DFT results

Compound	Space group	Case	Functional	Remark	Result	measured
Al5W3	#47	-	LAK	-	density of states within about 0.2 eV of the Fermi energy 0.450 states/eV per atom	-
B1 CsI	-	(111) plane strained biaxially by +3%	GGA-PBE	-	cell volume per atom 62.2 A^3/atom	unstrained CsI (Pm-3m): volume = 47.62 Å³/atom (diffraction)
Ni3PtSi4	#6	(001) plane strained biaxially by -0.75%	GGA-PBEsol	-	cell volume per atom 12.5 A^3/atom	-
NbMo3S8	Pmm2	-	DFT-LDA	-	density of states within about 0.4 eV of the Fermi energy 0.237 states/eV per atom	-
AlP3N4	#44	-	PBE+D3(BJ)	-	density of states within about 0.2 eV of the Fermi energy 0.165 states/eV per atom	-
InGaAlP3	P3m1	on the lattice of InGaAlAs3	HSE	-	theoretical direct gap E_g,dir 1.265 eV	-
Al4ZnAg2Pd	#38	(010) plane strained biaxially by +1.6%	GGA-PBEsol	-	unit-cell edge length a 8.339 Å; length of lattice vector b 2.902 Å; c 10.48 Å; theoretical density 6.486 g/cm^3; ⟨d_NN⟩ 2.655 Å; shortest Ag–neighbor distance in the first coordination shell 2.791 Å	-
In2SeS	-	two-dimensional structure, under an in-plane biaxial strain of +2.4%	GGA-PBE	doubtful	CBM depth below vacuum 4.86 eV	-
cubic TiSrO3	-	-	GGA-PBE	doubtful	hole effective mass m_h* harmonically averaged over directions 1.191 mₑ	-
Td-WTe2	-	-	HSE	-	theoretical energy band gap 0.00 eV	WTe2 (1T' monolayer, Pmn21): band gap = 0.06 eV (monolayer, film, ARPES)
ZrHf3Se5Te3	#6	(001) plane strained biaxially by -4.5%	r²SCAN+rVV10	-	cell volume per atom 25.7 A^3/atom	-
Ga3Ti2Hf3	#193	(0001) plane strained biaxially by +1.2%	r²SCAN	-	strain energy per atom 4.827 meV per atom; ⟨σ_∥⟩ (tension positive) 3.730 GPa	-
CoIO4	#62	-	r²SCAN	-	theoretical gap between occupied and unoccupied bands at the sampled k-points (may overestimate the band gap, reported as 0 below 0.1 eV) 0.69 eV	-
SnMgN2	#160	(11-20) plane strained biaxially by +3%	GGA-PBEsol	-	lowest ω_opt(Γ) (< 0 if imaginary) 118.5 cm-1	-
NbTe2	-	two-dimensional structure	DFT-LDA	-	⟨d_NN⟩ 2.773 Å; out-of-plane distance between the outermost atoms 3.688 Å; unit-cell edge length a 3.586 Å; Nb-site bond length averaged over the 6 nearest neighbours 2.773 Å	-
Pt8Ni3Co	#221	-	GGA-PBEsol	-	net magnetization 0.68 μB/atom	-
rock-salt TiN	Fm-3m	+0.75% biaxial strain in the (110) plane	PET-OMat-S (machine-learned potential)	-	cell volume per atom 9.7 A^3/atom	unstrained TiN (Fm-3m): volume = 9.51 Å³/atom (diffraction)
PdIrRe6	#187	-	GGA-PBE	-	cell volume per atom 14.8 A^3/atom	-
Al3Cu2Ag	#10	-	EAM (force field)	doubtful: it relaxed to a cell whose proportions differ from the given one's by over 8%	cell volume per atom 15.3 A^3/atom	-
Ni3PSn2Cl	R3m	-1% uniaxial strain along [11-20]	GGA-PBE	-	density of states within about 0.2 eV of the Fermi energy 0.492 states/eV per atom; strain energy per atom 0.439 meV per atom; uniaxial stress (+ tensile, − compressive) -0.778 GPa	-
SnMg2GeO6	#146	+2% (11-20) biaxial strain, out-of-plane dimension fixed	PBE+D3(BJ)	-	theoretical energy band gap 1.83 eV	-
W8TiHf3	#160	uniaxial strain ε = +1.6% along [0001]	GGA-PBE	-	cell volume per atom 18.3 A^3/atom	-
NiAs-type NiTe	-	-1.5% (0001) biaxial strain, out-of-plane dimension fixed	SevenNet-l3i5 (machine-learned potential)	-	lowest ω_opt(Γ) (< 0 if imaginary) 43.84 cm-1	-
TiO2(B)	C2/m	-	r²SCAN	doubtful: it includes the strain energy of another functional's geometry	formation energy from the elements -3.36 eV per atom	TiO2 (orthorhombic): formation enthalpy = -912 kJ/mol, or -3.15 eV/atom (293 K)